Calculated properties

HSE06 run on Sr₃Al₃TaSi₂O₁₄ in P321 finished: theoretical minimum direct band gap = 6.46 eV
HSE06 run on Sc₂Sn₃Br₁₂ in R3c finished: theoretical minimum direct band gap = 3.55 eV, theoretical energy gap including spin-orbit interaction = 3.36 eV
optB86b-vdW run on In₅O₅(OH)Cl₄ in P2₁/m finished: theoretical minimum direct band gap = 0.73 eV
r2SCAN run on TlBaBiWO₆ in R3 finished: theoretical minimum direct band gap = 2.72 eV
HSE06 run on ordered Mg₀.₅Cd₀.₅S in I4̄2d finished: theoretical minimum direct band gap = 3.23 eV, theoretical energy gap including spin-orbit interaction = 3.21 eV
HSE06 run on Ni₅Nb₄O₁₅ in P3̄ finished: theoretical minimum direct band gap = 4.02 eV, theoretical density = 5.91 g/cm³, formation energy ΔEcp relative to the most competing phases = 32 meV/atom
HSE06 run on GaAlSb2 in R3m finished: theoretical minimum direct band gap = 0.99 eV, theoretical energy gap including spin-orbit interaction = 0.76 eV
HSE06 run on Li2PrAlO4 in I-42m (remark: 4f levels left out) finished: theoretical minimum direct band gap = 6.46 eV
r2SCAN run on BaAgP in P6₃/mmc finished: theoretical minimum direct band gap = 0.79 eV
HSE06 run on Ag₂BiIF₄ in P4/mmm finished: theoretical minimum direct band gap = 2.00 eV, theoretical energy gap including spin-orbit interaction = 1.38 eV, theoretical density = 7.37 g/cm³, formation energy ΔEcp relative to the most competing phases = 27 meV/atom
r2SCAN+rVV10 run on K₃Bi₃SnS₈ in R3̄m finished: theoretical minimum direct band gap = 2.00 eV
HSE06 run on AuTi₃Cl₅ in Cm finished: theoretical minimum direct band gap = 1.06 eV, theoretical energy gap including spin-orbit interaction = 1.02 eV
HSE06 run on Ru₂ZrPb in Fm3̄m finished: theoretical minimum direct band gap = 0.20 eV, theoretical energy gap including spin-orbit interaction = 0.09 eV
HSE06 run on Sn₂SeI₂ in R3̄m finished: theoretical minimum direct band gap = 1.11 eV, theoretical energy gap including spin-orbit interaction = 0.97 eV
HSE06 run on Zr₂NbO₂N₃ in Cmcm finished: theoretical minimum direct band gap = 2.46 eV, theoretical energy gap including spin-orbit interaction = 2.46 eV, theoretical density = 5.34 g/cm³, formation energy ΔEcp relative to the most competing phases = 21 meV/atom
HSE06 run on SrFeO₄ in I4₁/amd finished: theoretical minimum direct band gap = 3.23 eV
r2SCAN+rVV10 run on Sr₃PbSe₃S in Pm3̄m finished: theoretical minimum direct band gap = 1.56 eV
HSE06 run on Gd₂O₃ in R3̄m finished: theoretical minimum direct band gap = 5.00 eV [measured: Gd2O3 (C2/m): optical gap = 5.1 eV (roughly, at an unstated temperature, by electron energy-loss spectroscopy, on a thinned polycrystal)]
HSE06 run on SbO₂F in P2₁/c finished: theoretical minimum direct band gap = 3.35 eV, theoretical energy gap including spin-orbit interaction = 3.36 eV, theoretical density = 5.35 g/cm³, formation energy ΔEcp relative to the most competing phases = -19 meV/atom
HSE06 run on Na₃CuTe₂ in I4₁32 finished: theoretical minimum direct band gap = 3.03 eV
HSE06 run on CaAl4SnSi4O16 in P-3 finished: theoretical minimum direct band gap = 5.30 eV
HSE06 run on Ba₃SbBO₃ in P6₃/mmc finished: theoretical minimum direct band gap = 2.43 eV, theoretical energy gap including spin-orbit interaction = 2.29 eV
r2SCAN+U run on ZnV₇O₁₇ in P1̄ finished: theoretical minimum direct band gap = 1.35 eV
HSE06 run on Mg₅Bi₂Se₂ in I4̄2d finished: theoretical minimum direct band gap = 1.17 eV, theoretical energy gap including spin-orbit interaction = 0.80 eV
r2SCAN run on LaAl₄C₃N in Cm finished: theoretical minimum direct band gap = 1.12 eV
HSE06 run on Cr₂VBO₆ in P1̄ finished: theoretical minimum direct band gap = 2.90 eV
HSE06 run on InGaSe₃ in P31c finished: theoretical minimum direct band gap = 1.25 eV
HSE06 run on Ba2Bi2O5 in Pbam finished: theoretical minimum direct band gap = 1.74 eV, theoretical energy gap including spin-orbit interaction = 1.14 eV
HSE06 run on BaBe3O4 in P6322 finished: theoretical minimum direct band gap = 5.94 eV
HSE06 run on NaGaGeSe₄ in I4̄ finished: theoretical minimum direct band gap = 3.17 eV, theoretical energy gap including spin-orbit interaction = 2.90 eV
HSE06 run on Cd₂TiTe₄ in I4̄ finished: theoretical minimum direct band gap = 1.76 eV
HSE06 run on BaHf₃TiV₇O₂₄ in P1 finished: theoretical minimum direct band gap = 2.67 eV, theoretical density = 4.68 g/cm³, formation energy ΔEcp relative to the most competing phases = 58 meV/atom